Simulation summary

* Ru3Ni (space group P-6m2): DFT-PBEsol near-Fermi-level density of states (DOS, window half-width ≈ 0.2 eV) 0.958 states/eV per atom, mean carrier speed at the Fermi energy 4.220 10⁵ m/s
* CuPt-ordered GaInAs2 (space group R3m): DFT-PBEsol mean atomic volume 25.5 Å^3/atom
* Y3Sc2InN6 (space group Cm), -2.25% biaxial strain parallel to (010), zero out-of-plane strain: DFT (LDA) directional harmonic mean hole mass ⟨1/mh*⟩⁻¹ 0.568 mₑ
* Sc2AlGa3N6 (space group P2/m): PET-OMat-S (machine-learned potential) GH 109.2 GPa, Young's modulus (Voigt–Reuss–Hill average) 275.3 GPa, isotropic Poisson ratio (VRH) 0.261, longitudinal sound velocity vl (polycrystalline) 7.797 km s⁻¹, vt (polycrystal) 4.437 km s⁻¹, Debye temperature from elastic wave velocities 676.4 K
* ZrAl5C6 (space group C2/m), +4.5% shear, axes [010] and [001]: revPBE near-Fermi-level density of states (DOS, window half-width ≈ 0.4 eV) 0.518 states/eV per atom
* PbGe2S3 (space group P-3m1): DFT-PBE elastic modulus C44 55.26 GPa, isotropic Poisson ratio (VRH) 0.219, longitudinal sound velocity vl (polycrystalline) 4.500 km s⁻¹, vt (polycrystal) 2.699 km s⁻¹, Debye temperature from elastic wave velocities 315.9 K
* Cu3VO4 (space group I-42m), +3% axial strain in the [100] direction: DFT-PBE computed smallest valence-to-conduction band gap at the same k-point 0.313 eV [measured: Cu3VO4 (I-42m): optical gap = 1.17 eV (roughly, at an unstated temperature, by diffuse reflectance, on a powder)]
* HgZn2PSb (space group P4mm): DFT (LDA) (remark: doubtful) near-Fermi-level density of states (DOS, window half-width ≈ 0.2 eV) 0.322 states/eV per atom
* ordered Ta0.5Nb0.5O2 (space group P2_1/c), (100) biaxial strain, ε = +1.2%: DFT-r2SCAN unit-cell edge length a 5.685 angstrom, b-axis lattice constant 5.004 angstrom, c 5.796 angstrom, mass density 7.841 g/cc, mean nearest-neighbour distance 2.019 angstrom, minimum first-shell coordination distance d_min of Nb 2.022 angstrom
* ordered Cd0.5Zn0.5Se0.5Te0.5 (space group P3m1), (0001) biaxial strain, ε = +1%: DFT-PBEsol unit-cell edge length a 4.307 angstrom, c 7.083 angstrom, mass density 5.611 g/cc, mean nearest-neighbour distance 2.598 angstrom, minimum first-shell coordination distance d_min of Te 2.629 angstrom, longest center-to-vertex distance in the Te coordination polyhedron 2.752 angstrom
* Ba3P (space group P6_3/mcm): MACE-MPA-0 (machine-learned potential) mean atomic volume 55.9 Å^3/atom
* Al3PAs2 (space group Imm2), -1.5% axial strain in the [010] direction: DFT-PBEsol static dielectric constant κ 11.2
* ordered Ge0.875Si0.125 (space group P3m1), -2.25% axial strain in the [11-20] direction: DFT-PBEsol mean atomic volume 22.2 Å^3/atom
* ordered TaGe0.5Sn0.5 (space group P-6m2): PET-MAD-S 1.6 (machine-learned potential) lowest optical phonon frequency at Γ (imaginary shown as negative) -60.86 cm⁻¹
* Mg6S5Se (space group P3m1), (10-10) biaxial strain, ε = -1%: DFT-PBEsol directional harmonic mean hole mass ⟨1/mh*⟩⁻¹ 0.703 mₑ, energy difference ΔE with respect to the unstrained lattice 1.114 meV/atom, half-trace of the in-plane stress tensor (compression negative) -0.759 GPa
* Cu2AuAg (space group Pmm2), (001) biaxial strain, ε = -1%: EAM (force field) mean atomic volume 14.6 Å^3/atom
* ordered In0.5Al0.5P (space group P-4m2): DFT-PBEsol electron band mass 0.33 mₑ
* 2H-ZnSe, +3% biaxial strain parallel to (0001), zero out-of-plane strain: vdW-DF-cx energy difference ΔE with respect to the unstrained lattice 17.62 meV/atom, half-trace of the in-plane stress tensor (compression negative) 3.829 GPa
* CaLaScO4 (space group I4mm): DFT-r2SCAN electron band mass 0.71 mₑ
* HfNb (space group P21/m): DFT-PBEsol mean atomic volume 19.4 Å^3/atom
* SnSb (space group P6/mmm): DFT (LDA) near-Fermi-level density of states (DOS, window half-width ≈ 0.2 eV) 0.495 states/eV per atom, mean carrier speed at the Fermi energy 13.84 10⁵ m/s
* Ti3InN4 (space group Pm-3m): PET-OMAD-S (machine-learned potential) longitudinal sound velocity vl (polycrystalline) 8.216 km s⁻¹, vt (polycrystal) 4.624 km s⁻¹, Debye temperature from elastic wave velocities 706.4 K
* MgZn5O6 (space group P3m1), (0001) biaxial strain, ε = +2%: PBE+D3 (remark: doubtful: the differences between the cells may be largely numerical noise or rounding) electron band mass 0.20 mₑ
* ZrGeO4 (space group I-4m2), -1.5% biaxial strain in the (110) plane: SevenNet-0 (machine-learned potential) mean atomic volume 12.9 Å^3/atom [measured: unstrained ZrGeO4 (I41/a): volume = 10.41 Å³/atom (diffraction)]